First-principles data

formula, space group, system, method, remark, result, experiment
Cr2O2(TeO3), Ama2, -, r2SCAN+U, -, total magnetic moment per atom 0.00 μ_B/atom, -
Ba2ZrSnO6, Fm-3m, -, PBE, -, total magnetic moment per atom 0.00 μ_B/atom, -
Pb2HgF6, P-62c, compare: mixture, PBE, -, V_atom (PBE) 15.39 Å³ per atom; PBE formation energy -2.004 eV per atom, -
Mg2Ta7H11, Cm, -, r2SCAN, -, calculated electronic band gap 0.00 eV, -
CuZrF6 (copper(II) hexafluorozirconate), I4/m, -, r2SCAN, -, volume per atom 15.8 Å³ per atom, -
Ca2Au2Pb, P4/mbm, -, r2SCAN, -, total magnetic moment per atom 0.00 μ_B/atom, -
Na2CrO4 (sodium chromate(VI)), Cmcm, -, r2SCAN, -, volume per atom 13.5 Å³ per atom, volume 13.84 Å³/atom (diffraction)
ErIr2B2, Fddd, -, PBE, -, B0 200 GPa, -
Zr2RhH4, I4/mcm, -, r2SCAN, -, total magnetic moment per atom 0.00 μ_B/atom, -
Ca3Cu2Mn3O12, P1, -, r2SCAN+U, -, volumetric mass density 4.31 g/cc; decomposition energy (negative if stable) 91 meV per atom, -
Rb5NaSe3, Amm2, -, "G0W0 from r2SCAN, before the exciton", -, calculated G0W0 band gap without excitonic effects 3.61 eV, -
CoRhF6, P-1, -, r2SCAN+U, the magnetic order is undecided, highest magnetic moment on any atom 2.71 μ_B; magnetization 0.48 T; energy of the lowest non-ferromagnetic order relative to the ferromagnetic state 0.0 meV per magnetic atom, -
HfFe6Be6, Immm, -, r2SCAN, -, formation energy per atom -0.14 eV per atom, -
Li3FeF6, R-3, -, r2SCAN, -, volumetric mass density 3.06 g/cc; atomization energy per atom 4.41 eV per atom, -
Y4Zr3O12, P-1, -, PBE, -, total magnetic moment per atom 0.00 μ_B/atom, -
Rb2LiInF6, C2/c, -, r2SCAN, -, volume per atom 19.5 Å³ per atom, -
MgZn2-type KAu2, -, -, PBE, -, volume per atom 23.7 Å³ per atom, volume 22.34 Å³/atom (diffraction)
Rb2CuCrF6, Fm-3m, -, r2SCAN+U, -, calculated electronic band gap 1.11 eV, -
CuNi4O5, I4/m, -, r2SCAN, -, G-modulus 88 GPa; E-modulus 231 GPa, -
Na3Co3Ge2O10, C2/m, -, r2SCAN, -, formation energy per atom -1.71 eV per atom, -
NiMn2S3, P6322, -, r2SCAN+rVV10, -, largest altermagnetic band splitting 0.49 eV; mean altermagnetic spin-splitting energy ⟨ΔE⟩ 0.078 eV; altermagnetic (AM) stabilisation energy ΔE = min(E_non-AM) − min(EAM) 35.0 meV per magnetic atom, -
ScCrF6, R-3, -, r2SCAN+U, -, total magnetic moment per atom 0.00 μ_B/atom, -
LiGd2Cu, Fm-3m, -, PBE, -, volume per atom 23.1 Å³ per atom, -
CoCrCl4, Fdd2, -, r2SCAN+U, -, total magnetic moment per atom 0.17 μ_B/atom, -
TiAsTe, Immm, -, PBE, -, G-modulus 63 GPa; E-modulus 150 GPa, -
TiFe2Ge2, I4/mmm, -, r2SCAN, -, formation energy per atom -0.17 eV per atom, -
LuInS2, R-3m, -, HSE06, -, calculated electronic band gap 1.25 eV, -
BeP2O4F4, P41212, -, r2SCAN+rVV10, -, total magnetic moment per atom 0.00 μ_B/atom, -
Na4B2O3Te2, P321, -, PBE, -, volume per atom 19.5 Å³ per atom, -
Ti2CrC3, P-3m1, -, r2SCAN, -, calculated electronic band gap 0.00 eV, -
KBaFe2O6, P4/mmm, transition: Curie, r2SCAN linear response, -, paramagnetic Curie temperature θp from linear-response theory 931 K; spin-wave bandwidth (linear response) 235 meV, -
KCuCl2, C2/m, -, r2SCAN+rVV10, -, volumetric mass density 2.70 g/cc; decomposition energy (negative if stable) 83 meV per atom; atomization energy per atom 3.30 eV per atom, -